formula; space group; method; static permittivity; measured
MgK2Br4; I4/mmm; r²SCAN+rVV10; 11; -
PbP2O6; P21/c; r²SCAN; 12; PbP2O6 (amorphous): static permittivity = 15.6 (glass)
WTiLi2O6; R3; r²SCAN; 21; -
Al2TlNaTe4; I422; r²SCAN+rVV10; 20; -
K2TeSe2; Cmc21; r²SCAN; 12; -
defect chalcopyrite Ga2CdSe4; I-4; r²SCAN+rVV10; 10; static permittivity = 9.7 (in the basal plane)
ThO4C; Amm2; r²SCAN+rVV10; 18; -
ordered LiGa0.5Al0.5Si; P-4m2; HSE06; 18; -
PbGeS2; Pmc2_1; r²SCAN+rVV10; 35; -
ZnLi2SiTe4; I-42m; r²SCAN+rVV10; 9; -
ScLiO2; I4_1/amd; r²SCAN; 23; -
AlNaS2; Pna2_1; r²SCAN+rVV10; 7; -
Sr2OCN2; R-3m; r²SCAN; 11; -
MoS2; P6_3/mmc; LDA; 13; static permittivity = 6.28 (2H, single crystal, along c, 298 K, derived from single-oscillator fit, infrared reflectance)
ThOBr2; P2_1/m; r²SCAN; 10; -
AuRbF2; R-3m; r²SCAN; 4; -
ThSe2; Amm2; r²SCAN; 32; -
tetragonal Pb3O4; -; r²SCAN; 16; static permittivity = 20 (powder, 300 K, dielectric measurement)
PbIF; P4/nmm; r²SCAN+rVV10; 42; -
AlBeF5; Cc; r²SCAN+rVV10; 4; -
TaTiScO6; Pc; r²SCAN; 29; -
AlLiF4; F-43m; r²SCAN; 2; -
K2PdF4; C2/m; r²SCAN; 5; -
Cs2BiReO6; P3m1; r²SCAN; 6; -